AgCu9 in C2/m, (010)-oriented surface, 5.4 Å film | DFT-r2SCAN (remark: doubtful) | N(E) within ~0.2 eV of E_F 0.356 states/eV per atom
WCrB in Immm | BLYP (remark: doubtful: it includes the strain energy of another functional's geometry) | E_form -0.20 eV per atom
NiBiSe in P213 | optB86b-vdW | calculated band-gap energy 0.00 eV
PtSnS in Pca21, (100)-oriented surface, 15.3 Å film | MS0 | electron affinity 4.64 eV
SrPdSi3 in I4mm, Sn substituting for Si (5-fold site), 1 in 27 | DFT-r2SCAN | ΔE_sub 0.24 eV
ZrSnSe4 in Cmc21, phosphorus-for-selenium substitution (P_Se) (site 4 of 4), 1 in 24 | HSE06+D3(BJ) (remark: doubtful: it includes the strain energy of another functional's geometry) | ΔE_sub 1.54 eV
Pt2Te3 in C2/m, aluminum-for-platinum substitution (Al_Pt) (next to 3 Pt and 3 Te), 1 in 12 | DFT-r2SCAN | ΔE_sub 0.41 eV
Na2ZnPH in P21/m, (100)-oriented surface, 12.0 Å film | DFT-PBEsol | surface energy per unit area 0.30 J m⁻²
BaSO4 (barium sulfate) in Pnma, (100)-oriented surface, 13.3 Å film | optB88-vdW (remark: doubtful: it includes the strain energy of another functional's geometry) | surface energy per unit area 0.93 J m⁻²
Na2NiO2 in Cmc21 | BLYP | calculated widest DOS gap near the Fermi level E_F 1.062 eV | calculated HOMO-LUMO gap 1.062 eV
Fe3PtNi4 in Pmmm, neutral Ni-on-Fe antisite (site 3 of 3), 32-atom cell, from the pure elements | PET-OMat-S (machine-learned potential) | formation energy -0.04 eV
CsK2At3 in P-3m1 | DFT-HSE06 | E_form -1.74 eV per atom
Pd3Cu, (0001) film, about 9 Å thick, with Zn for the outermost Cu | SOGGA (remark: doubtful) | N(E) within ~0.2 eV of E_F 1.052 states/eV per atom
Ta2GaC MAX phase | vdW-DF3-opt2 | N(E) within ~0.4 eV of E_F 0.354 states/eV per atom
BaCuBi in P63/mmc | DFT-r2SCAN | unit-cell parameter a 4.704 Å | c-axis lattice parameter 9.659 Å [lab value: a = 4.726, c = 9.438 Å (diffraction)]
La5Pt2Sn in Fmmm, neutral vacancy on the lanthanum sublattice (V_La) (site 1 of 3), 32-atom cell | rev-vdW-DF2 | N(E) within ~0.4 eV of E_F 1.032 states/eV per atom